Calculated properties

## CdO [Fm-3m], +1.6% biaxial strain in the (001) plane, other dimensions held
SevenNet-l3i5 (machine-learned potential) results
energy relative to the unstrained cell: 5.789 meV/atom
mean in-plane stress, positive in tension: 4.042 GPa

## WNi4Al [F-43m]
PBEsol results
remark: doubtful
largest spin moment on one atom: 0.118 μB

## CaMg2NiSe4 [Fmmm]
PBEsol results
remark: doubtful: it relaxed to a cell whose proportions differ from the given one's by over 8%
energy of formation: -1.1 eV/atom

## Rh7Ag [Fm-3m]
BEEF-vdW results
volume: 15 Å³/atom

## Y3Pd4As4 [Immm], on the lattice of Y3Co4As4
HSE06 results
density of states within about 0.4 eV of the Fermi level: 0.267 states/eV per atom

## ordered MgHf0.5Zr0.5N2 [P2/m], +1% biaxial strain in the (001) plane
r2SCAN results
remark: doubtful
mean electron mass: 0.38 m_e

## LaNiO3 [Imma], -3% biaxial strain in the (001) plane
r2SCAN results
volume: 11 Å³/atom
measured: unstrained LaNiO3 (R-3c): volume = 11.25 Å³/atom (diffraction)

## monoclinic MgWO4, +0.5% biaxial strain in the (001) plane
GW (G0W0 from r2SCAN) results
calculated smallest direct gap: 5.440 eV
measured: unstrained MgWO4 (wolframite, monoclinic, P2/c): band gap = 4.06 eV

## NaHg2GaS4 [C2]
PET-OMat-S (machine-learned potential) results
energy relative to the I-42m order: 20.83 meV/atom

## BiGa2FeO6 [R3]
PBEsol+SOC results
remark: not the ground state
net moment: 0.5 μB/atom

## Bi2OS2 [P2_1/c]
PBEsol results
volume: 21 Å³/atom

## MnAu8Cu2 [C2/m], +0.75% biaxial strain in the (100) plane
r2SCAN results
volume: 16 Å³/atom

## Cr3Co [Pm-3n], +1.6% uniaxial strain along [001], other dimensions held
r2SCAN results
density of states within about 0.2 eV of the Fermi level: 0.807 states/eV per atom
spin polarisation near the Fermi level: 10.90 %
largest spin moment on one atom: 1.499 μB

## Fe2AgMg3 [P4/mmm]
HSE06 results
remark: doubtful; without LO-TO splitting
top optical phonon: 245 cm-1

## LaTaO4 [Cmc21], +3% uniaxial strain along [100], other dimensions held
r2SCAN results
remark: doubtful
hole mass (harmonic mean over directions): 2.693 m_e

## CaMgPH [R-3m], +2% biaxial strain in the (0001) plane, other dimensions held
HSE06 results
calculated smallest direct gap: 3.150 eV
hole mass (harmonic mean over directions): 0.434 m_e
energy relative to the unstrained cell: 6.358 meV/atom
mean in-plane stress, positive in tension: 2.758 GPa

## Nb3Co8Pt [P3m1], at 12 GPa
PBEsol+DMFT results
largest lasting moment of a d shell in the paramagnet: 0.425 μB
largest instantaneous moment of a d shell: 1.746 μB
mass enhancement of the quasiparticles: 1.538

## NiCo6Ge [P-6m2], +1.5% biaxial strain in the (0001) plane, other dimensions held
HSE06 results
calculated band gap: 0.0 eV

## MnFe3Se4 [P-42m]
SevenNet-0 (machine-learned potential) results
volume: 19 Å³/atom

## RbMgBiCl6 [P312]
PBEsol results
remark: doubtful
hole mass (harmonic mean over directions): 7.719 m_e

## V3Pt [Pm-3m]
LAK results
density of states within about 0.2 eV of the Fermi level: 1.492 states/eV per atom
mean Fermi velocity: 2.745 10⁵ m/s

## SiO2 [Fd-3m], +4.5% uniaxial strain along [111], other dimensions held
PBE0@PBE results
calculated band gap: 7.7 eV
measured: unstrained SiO2 (amorphous, fused silica): band gap = 9.0 eV (298 K)

## Cd2Zn5S7 [R3m]
HSE06 results
remark: doubtful: it includes the strain energy of another functional's geometry
energy of formation: -0.9 eV/atom

## Ta8Mg [I4/mmm]
r2SCAN results
calculated band gap: 0.0 eV